[PBEsol+D3(BJ)] Na2H11PO8 (Pmn21), +3% uniaxial strain along [100], other dimensions held: calculated Eg^dir = 5.368 eV
[HSE06] Rb4Mg2SnSi (Amm2): calculated Eg^dir = 0.661 eV, directional harmonic mean hole mass ⟨1/mh*⟩⁻¹ = 1.213 mₑ
[MN12-L] As2SSe2 (R-3m, No. 166): calculated Eg^dir = 0.827 eV
[HSE06] monoclinic indium orthoniobate, +1% biaxial strain parallel to (001): calculated Eg^dir = 4.974 eV, E_strained − E_unstrained = 1.659 meV per atom, average of the two in-plane principal stresses (tension taken as positive) = 2.813 GPa
[HSE06] gallium(III) antimonide-I, -0.8% biaxial strain parallel to (001): calculated Eg^dir = 0.663 eV; vs measured: unstrained GaSb (zincblende, F-43m): band gap 0.7 eV (300 K)
[HISS] Zn6SnSSe6 (R3m, No. 160): calculated Eg^dir = 2.100 eV, directional harmonic mean hole mass ⟨1/mh*⟩⁻¹ = 2.504 mₑ
[HSE06] NaLi2AcP2 (P-3m1, No. 164), under uniaxial strain of +1.6% in the [0001] direction, other dimensions fixed: calculated Eg^dir = 1.837 eV, median optical transition energy E_med = 4.811 eV, E_strained − E_unstrained = 1.436 meV per atom, uniaxial stress σ (positive in tension) = 1.496 GPa
[DSH] PbAs2O2F8 (P-1, No. 2): calculated Eg^dir = 7.531 eV
[HSE06] Mg2NbN3 (Cmce, No. 64): calculated Eg^dir = 2.447 eV
[v2-sregTM] Cd3AsCl2Br (Pm, No. 6): calculated Eg^dir = 0.983 eV
[MGGAC] tin(IV) oxide (P21, No. 4): calculated Eg^dir = 3.052 eV; vs measured: SnO2 (P42/mnm): band gap 3.7 eV (n-type)
[HSE06] Ga3Al3Sb2PAs3 (Cm), +1.5% uniaxial strain along [100]: calculated Eg^dir = 1.746 eV, directional harmonic mean hole mass ⟨1/mh*⟩⁻¹ = 0.190 mₑ, E_strained − E_unstrained = 1.828 meV per atom, uniaxial stress σ (positive in tension) = 1.669 GPa